How well do first-principles methods describe C8H4Br6 (P21/c)?

Volume: calculated: r²SCAN+rVV10 16.55 Å³/atom | measured: 16.89 Å³/atom (100 K, diffraction)